Calculated properties

- kotulskite (PdTe) (P63/mmc): optB88-vdW theoretical band gap 0.0 eV [observed: band gap = 0 eV (a metal, no gap)]